Calculations on monoclinic Al2CuSn (C2/m) (under 0.5 GPa pressure) with TPSS yield an electronic DOS in a window of about ±0.2 eV centered on the Fermi energy of 0.371 states/eV per atom and a Fermi velocity averaged over the Fermi surface of 10.82 10⁵ m/s.
With SevenNet-l3i5 (machine-learned potential), we obtain for NiSe (P4/nmm) (remark: doubtful: it includes the strain energy of another functional's geometry) a formation energy of -0.23 eV/atom. As measured, NiSe (phase not stated) has a formation enthalpy of -14.7 kcal/mol, or -0.319 eV/atom (precipitated).
Calculations on monoclinic YScIn2N4 (Cm) ((100) in-plane biaxial strain of -1%) with DFT-PBE yield a calculated smallest valence-to-conduction band gap at the same k-point of 1.187 eV.
Calculations on tetragonal ordered GaAs0.5Sb0.5 (P-4m2) with LDA (VWN) (remark: doubtful: the k-mesh, or the interpolation on it, may be too coarse) yield an electronic DOS in a window of about ±0.2 eV centered on the Fermi energy of 0.376 states/eV per atom.
With DFT-PBEsol, we obtain for BaLa2ZrO6 (P21/c) a lattice parameter along the a axis of 10.09 Å, a cell length b of 5.531 Å, a cell parameter along the c axis of 6.014 Å, a mass density of 5.961 g/cc, a mean nearest-neighbour (NN) spacing of 2.206 Å and a lattice parameter β (conventional cell) of 91.01 °.
Calculations on orthorhombic Li7Sn2 (Cmmm) (ε_[010] = +1.5%, uniaxial) with DFT (r2SCAN) yield a lattice parameter along the a axis of 9.714 Å, a cell length b of 13.97 Å, a cell parameter along the c axis of 4.707 Å, a mass density of 2.974 g/cc, a mean nearest-neighbour (NN) spacing of 2.743 Å and a minimum first-shell coordination distance d_min of Sn of 2.824 Å. As measured, Li7Sn2 (Cmmm) has a = 9.8, b = 13.8, c = 4.75 Å (diffraction, on the paper's own axes). As measured, unstrained Li7Sn2 (orthorhombic, Cmmm) has a density of 2.99 g/cm³ (directly measured density).
With DFT-PBE, we obtain for Zr3Si3N8 (P-6) a mean atomic volume of 13.9 Å3/atom.
With r2SCAN+rVV10, we obtain for TiSiC2 (P3m1) (-0.75% biaxial strain in the (0001) plane) a CBM effective mass of 0.31 m0.
With DFT (r2SCAN), we obtain for orthorhombic SnGeSi2O8 (Cmm2) ((001) in-plane biaxial strain of -3%) a lattice parameter along the a axis of 5.939 Å, a cell length b of 6.078 Å, a cell parameter along the c axis of 5.867 Å, a mass density of 5.888 g/cc, a mean nearest-neighbour (NN) spacing of 1.799 Å and a minimum first-shell coordination distance d_min of O of 1.748 Å.
With DFT-PBEsol, we obtain for orthorhombic CoNiCuAl3 (Amm2) a mean atomic volume of 11.9 Å3/atom.
With DFT-PBE, we obtain for monoclinic Sc3Ga2AlN6 (Cm) a mean atomic volume of 12.9 Å3/atom.
Calculations on rhombohedral Li2VBiO6 (R3) with AM05 yield a mean atomic volume of 11.3 Å3/atom.
With PW91, we obtain for trigonal AuIn (P3m1) a mean atomic volume of 24.2 Å3/atom.
With SCAN, we obtain for orthorhombic RhCuAl (Fmmm) a mean atomic volume of 13.4 Å3/atom.
With DFT-PBEsol, we obtain for polar orthorhombic HfO2 (Pca2_1) ((001) in-plane biaxial strain of +2%) a distance from O to its farthest first-shell neighbor of 2.281 Å and a strain component in the direction normal to (001) of -1.196 %.
With PET-OMat-S (machine-learned potential), we obtain for orthorhombic InOF (Fddd) ((010) in-plane biaxial strain of +1.5%) an energy difference ΔE with respect to the unstrained lattice of 3.228 meV/atom and an average of the two in-plane principal stresses (tension taken as positive) of 2.598 GPa.
With WC, we obtain for K2NiF4-type Sr2SnO4 (I4/mmm) ((001) in-plane biaxial strain of +2%) a mean atomic volume of 15.5 Å3/atom.
Calculations on Ca3ZnO4 (R-3m) with DFT-PBEsol (remark: doubtful: it includes the strain energy of another functional's geometry) yield a formation energy of -2.60 eV/atom.
Calculations on cubic AcH2 (Fm-3m) (ε_[111] = -1.5%, uniaxial) with DFT (r2SCAN) yield a calculated bandgap energy of 0.00 eV.
Calculations on Ba2BiTaO6 (Amm2) (on the lattice of Pb2BiTaO6) with DFT-PBEsol yield a calculated smallest valence-to-conduction band gap at the same k-point of 1.225 eV. Measurements on Ba2BiTaO6 (R-3) find a band gap of 3.2 eV (film, 40 nm, optical absorption).
With RPBE, we obtain for cubic Rb2WCl6 (Fm-3m) a calculated bandgap energy of 0.00 eV.
Calculations on rhombohedral Fe2PI (R3m) (fixed Mn2PI cell) with DFT-PBE (remark: doubtful) yield a calculated bandgap energy of 0.00 eV.
Calculations on delafossite PdCoO2 with DFT-PBEsol yield a mean atomic volume of 10.1 Å3/atom.
Calculations on tetragonal ordered W0.5Mo0.5Se3 (P4mm) with DFT-PBEsol yield a mean atomic volume of 33.0 Å3/atom.
Calculations on NiAs-type MoN (P6_3/mmc) with MACE-MPA-0 (machine-learned potential) yield a mean atomic volume of 10.3 Å3/atom. Experimentally, MoN (P63mc) has a volume of 10.01 Å³/atom (diffraction).
Calculations on cubic ordered Hf0.5Ti0.5Ir2 (F-43m) with DFT-PBEsol yield an electronic DOS in a window of about ±0.2 eV centered on the Fermi energy of 1.047 states/eV per atom.
Calculations on tetragonal Lu2ScAlO6 (P4/mmm) with DFT-PBEsol yield a Debye temperature from elastic constants of 556.9 K.
Calculations on monoclinic MgCdZnO3 (Cm) ((001) in-plane biaxial strain of +3%) with DFT-PBE yield an energy difference ΔE with respect to the unstrained lattice of 9.738 meV/atom and an average of the two in-plane principal stresses (tension taken as positive) of 3.805 GPa.
With MACE-MPA-0 (machine-learned potential), we obtain for anatase-type ZrO2 (I41/amd) a mean atomic volume of 15.0 Å3/atom. In experiments on ZrO2 (P21/c), the volume is 11.74 Å³/atom (diffraction).
Calculations on Cd3ZnSe4 (P3m1) with WC yield a mean atomic volume of 27.0 Å3/atom.
Calculations on a two-dimensional structure of GeSb2Te4 (biaxial strain ε∥ = -0.75%) with HSE06@PBE (remark: doubtful) yield an IP of 4.51 eV.
With r2SCAN+D3(BJ), we obtain for moschelite (HgI) a formation energy of -0.48 eV/atom. When it is measured, the formation enthalpy is -28.91 kcal/mol for Hg2I2, or -0.3134 eV/atom (298 K).